| compound | symmetry | case | method | result | expt. |
|---|---|---|---|---|---|
| MgCd2ZnO4 | P3m1 | - | DFT-LDA | atomic volume 13.4 Å3/atom | - |
| RbAgO | I4/mmm | ε_biax = -1% in the (001) plane | r2SCAN meta-GGA | me* 0.57 m_e | - |
| CdZnS2 | P3m1 | uniaxial strain ∥ [1-100]: +1.5%, transverse dimensions constant | DFT (PBE) | me* 0.14 m_e | - |
| CuAu-type CuInS2 | - | pressure: 2 GPa | DFT-LDA | bulk modulus K 91 GPa | CuInS2 (chalcopyrite, I-42d) at ambient pressure: bulk modulus = 71.1 GPa |
| Cs2PtI6 | Fm-3m | ε_biax = +1.6% in the (111) plane | r2SCAN meta-GGA | atomic volume 44.0 Å3/atom | unstrained Cs2PtI6 (Fm-3m): volume = 40.73 Å³/atom (diffraction) |
| TiSnS2Se2 | P2/m | biaxially strained by -3% in the (100) plane, cell otherwise fixed | PBE+D3(BJ) | mean nearest-neighbour distance 2.486 angstrom; smallest first-neighbour distance of tin 2.538 angstrom; longest Sn–X distance (X = first-shell neighbor) 2.686 angstrom | - |
| Ti2Pt2SiGe | P-4m2 | - | DFT (PBEsol) | atomic volume 16.9 Å3/atom | - |
| AlGaO3 | R3c | ε_biax = +2.4% in the (0001) plane | r2SCAN meta-GGA | orientationally averaged effective hole mass (harmonic average) 2.211 m_e; total energy per atom referenced to zero strain 17.33 meV/atom; average of the two in-plane principal stresses (tension taken as positive) 12.39 GPa | - |